First-principles data

[PBEsol] AuCu2Al (No. 123): formation energy from the elements = -0.2 eV per atom
[r²SCAN] RbGaTe2 (Ama2): formation energy from the elements = -0.8 eV per atom
[PBEsol] LaMg5 (No. 216): formation energy from the elements = 0.0 eV per atom
[PBEsol] Mn2RuGaN (No. 123): formation energy from the elements = -0.3 eV per atom
[r²SCAN+D3(BJ)] SbAsTe3 (No. 12): formation energy from the elements = 0.0 eV per atom
[PBEsol] CsPbI3 (No. 63): formation energy from the elements = -1.2 eV per atom [experiment: CsPbI3 (Pnma): formation enthalpy = -538.9 kJ/mol, or -1.117 eV/atom (solution calorimetry in DMSO)]
[SCAN+rVV10] BaGa2Se2Te2 (No. 66): formation energy from the elements = -1.0 eV per atom
[SCAN] Co4LiGaGe2 (No. 123) (remark: doubtful: it includes the strain energy of another functional's geometry): formation energy from the elements = -0.2 eV per atom
[PET-OMAD-S (machine-learned potential)] Sr2Ca2Sb2Se (No. 139): formation energy from the elements = -1.2 eV per atom
[PBEsol] CdHgSSe (No. 119): formation energy from the elements = -0.4 eV per atom
[r²SCAN] Ta5Ni (No. 12): formation energy from the elements = 0.0 eV per atom
[SCAN+rVV10] Fe14CoNi (No. 139) (remark: doubtful: it includes the strain energy of another functional's geometry): formation energy from the elements = -0.1 eV per atom
[PET-MAD-S 1.6+D3(BJ) (machine-learned potential)] SrMg3PbN4 (P1), P1 order with 46% unlike pairs: formation energy from the elements = -0.6 eV per atom
[r²SCAN-L] CdCoSe2 (No. 115) (remark: not the ground state; doubtful: it includes the strain energy of another functional's geometry): formation energy from the elements = -0.2 eV per atom
[PBEsol] Cu4Ga4SeSTe6 (No. 6): formation energy from the elements = -0.1 eV per atom
[r²SCAN] Ga3AlPSb3 (Pmm2): formation energy from the elements = -0.3 eV per atom
[PET-OMat-S (machine-learned potential)] Ba2Pd6SiAs (No. 166): formation energy from the elements = -0.7 eV per atom
[r²SCAN] Co2Au6Ni (Fmmm): formation energy from the elements = 0.1 eV per atom
[OFR2] Zr4TaC4 (No. 87) (remark: doubtful: it includes the strain energy of another functional's geometry): formation energy from the elements = -0.9 eV per atom
[LAK] Pb5Bi2OSe (No. 123) (remark: doubtful: it includes the strain energy of another functional's geometry): formation energy from the elements = -0.3 eV per atom
[SCAN+rVV10] Cu2ZnGeTe4 (Aem2) (remark: doubtful: it includes the strain energy of another functional's geometry): formation energy from the elements = -0.1 eV per atom
[vdW-DF2] TiCo7 (No. 187) (remark: doubtful: it includes the strain energy of another functional's geometry): formation energy from the elements = 0.0 eV per atom
[HSE06] MgZrCu (No. 129): formation energy from the elements = -0.1 eV per atom
[r²SCAN] CrCu5 (No. 65) (remark: doubtful: it includes the strain energy of another functional's geometry): formation energy from the elements = 0.1 eV per atom
[TM] ZrTaSnS6 (No. 8) (remark: doubtful: it includes the strain energy of another functional's geometry): formation energy from the elements = -1.1 eV per atom
[MS-B86bl] LaYCN2O2 (No. 156) (remark: doubtful: the cell isn't fully relaxed): formation energy from the elements = -2.1 eV per atom
[r²SCAN-L] Cu3TeF8 (No. 21) (remark: doubtful: it includes the strain energy of another functional's geometry): formation energy from the elements = -1.5 eV per atom
[PBEsol] Mn3TeO8 (No. 3): formation energy from the elements = -1.5 eV per atom
[LDA] SrTaNiAs2 (No. 119): formation energy from the elements = -0.7 eV per atom
[RPA@r²SCAN] In3PAs2 (No. 164): formation energy from the elements = -0.1 eV per atom
[PBEsol] La2AsTe (No. 194): formation energy from the elements = -1.6 eV per atom
[r²SCAN] TaMoCo5Ru (P4/mmm) (remark: doubtful: a missing or small moment may come from starting with too little spin, or none): formation energy from the elements = 0.0 eV per atom